Calculated properties

cubic VCo2Si [Fm-3m, no. 225] was studied in r2SCAN, where its maximum local magnetic moment equals 1.20 μ_B, its μ_0M equals 0.784 T, its magnitude of the spin polarization at the Fermi level equals 100 % and its energy advantage of parallel spin alignment over the best alternative arrangement equals 99 meV per magnetic atom.
Ti3NbAl2C2 [P3m1] was studied in the RPA on the bulk modulus (on r2SCAN's orbitals), where its RPA bulk modulus equals 151 GPa.
rhombohedral SrNaBr3 [R-3, no. 148] was studied in diffusion Monte Carlo on cohesion (with LDA's fixed nodes, against r2SCAN), where its DMC correction to the cohesive energy equals 0.07 eV per atom.
BaSi6N8 [Imm2] was studied in r2SCAN+rVV10, where its formation energy per atom equals -1.4 eV per atom.
tetragonal PdSbO4 [I41md, no. 109] was studied in HSE06, where its theoretical band gap equals 0.0 eV.
Within r2SCAN, tetragonal AgKF4 [I4/mcm, no. 140] is found to have a bulk modulus B_0 of 28 GPa.
Within r2SCAN, the (2 1 1) surface of cubic Pt7Mn [Fm-3m, no. 225] is found to have a surface energy σ of 2.0 J m-2.
Within r2SCAN, the (2 1 1) surface of cubic Cu3Ta [Fm-3m, no. 225] is found to have a surface energy σ of 2.3 J m-2.
Within HSE06, TaVO4 [I41md] is found to have a volume per atom of 11 Å^3/atom.
Within AFQMC on the volume (against r2SCAN+rVV10), orthorhombic In2S3 [Imm2, no. 44] is found to have an auxiliary-field quantum Monte Carlo correction to the volume of -1.0 %.
Within r2SCAN, the (1 0 0) surface of tetragonal CaBaTe4 [I422, no. 97] is found to have a surface energy σ of 0.3 J m-2.
monoclinic Ti6Li2O13 [C2/m, no. 12] was studied in r2SCAN, where its volume per atom equals 12 Å^3/atom. When it is measured, the volume is 12.32 Å³/atom (diffraction).